DFT results

r2SCAN run on lutetium sulfide (Lu₂S₃) (Pnma) finished: calculated band gap = 1.02 eV [experiment: Lu2S3 (R-3c): band gap 3.2 eV]
TPSS run on GeTiO₃ (I4/m) finished: calculated band gap = 1.69 eV
PBEsol run on Ir₂HgGa (Pm-3m) finished: calculated band gap = 0.00 eV
HSE06 run on ordered Sn₀.₃₇₅Si₀.₆₂₅C (P3m1), under 1.5 GPa finished: calculated band gap = 0.00 eV
HSE06 run on Lu₂SnTe (I-42d) finished: calculated band gap = 0.76 eV
DD-RSH-CAM run on C12H10Cl2CdN2O4 (P-1) finished: calculated band gap = 6.03 eV
PBEsol+D3(BJ) run on silicon diselenide (SiSe₂) (P-3m1) finished: calculated band gap = 0.43 eV [experiment: SiSe2 (phase not stated): band gap 2.4 eV]
HSE06+D3(BJ) run on PdTeSe (P-3m1) finished: calculated band gap = 0.00 eV
HSE03 run on SiGe5O12 (Cm) finished: calculated band gap = 5.22 eV
PBEsol+DMFT run on CoPt3Fe12 (P4/mmm) finished: calculated band gap = 0.00 eV
PBEsol run on MnPt₂Ni₈ (C2/m) finished: calculated band gap = 0.00 eV
r2SCAN run on Hf₆Co₄Cu₅Au (Amm2), under uniaxial strain of -1.6% in the [001] direction finished: calculated band gap = 0.00 eV
PBEsol+DMFT run on VPt₇ (Fm-3m), under 2 GPa finished: calculated band gap = 0.00 eV
HSE06 run on Mo3InO9 (P6mm), +3.6% uniaxial strain along [0001] finished: calculated band gap = 0.00 eV
WC run on Ag₂MgSiO₄ (I-4), under 4 GPa finished: calculated band gap = 0.67 eV
r2SCAN run on W3Te4 (P63/m) finished: calculated band gap = 0.00 eV
r2SCAN run on AuAgC4N4 (P2/c) finished: calculated band gap = 2.80 eV
HSE06+D3 run on C₁₈H₄I₄N₄S₄ (P-1), under 2 GPa finished: calculated band gap = 2.07 eV
HSE06@PBE run on monoclinic gallium oxide finished: calculated band gap = 4.01 eV [experiment: band gap 4.9 eV (direct)]
TASK run on vanadium monoselenide (VSe) (P6₃/mmc) (remark: not the ground state) finished: calculated band gap = 0.00 eV
r2SCAN run on ordered Mg₀.₅Hg₀.₅PbAs₂ (I-4), biaxially strained by -0.5% in the (001) plane finished: calculated band gap = 0.00 eV
PBE0 run on LaScAl₂O₆ (P-3m1), under uniaxial strain of +0.5% in the [11-20] direction finished: calculated band gap = 5.82 eV
PBEsol run on Ca4MgTe5 (R-3m), at 6 GPa finished: calculated band gap = 1.01 eV
HSE06 run on FeSi₅ (I4/mcm), biaxially strained by -2% in the (001) plane finished: calculated band gap = 0.00 eV
PBEsol+DMFT run on TiSHI (R3m) finished: calculated band gap = 0.83 eV
r2SCAN run on Ba2LuWO6 (P4/mmm), -2% uniaxial strain along [100] finished: calculated band gap = 0.00 eV
rMS-RPBEl run on HfPdSb (P-62m) finished: calculated band gap = 0.00 eV
HISS run on BaNi₂Si (P6₃/mmc) finished: calculated band gap = 0.00 eV
HSEsol run on ordered BaMg₂Zn₀.₅Cd₀.₅Ni (P4mm), cell parameters taken from Ba₂Mg₄Au₂ZnCd finished: calculated band gap = 0.00 eV
HSE06 run on Sr3MoO6 (C2/m), -1.5% uniaxial strain along [010] finished: calculated band gap = 3.66 eV
r2SCAN+SOC run on Au₇Al₃ (C2/m) finished: calculated band gap = 0.00 eV
PBEsol+DMFT run on MnInSi (Pnma), cell parameters taken from MnAlSi finished: calculated band gap = 0.00 eV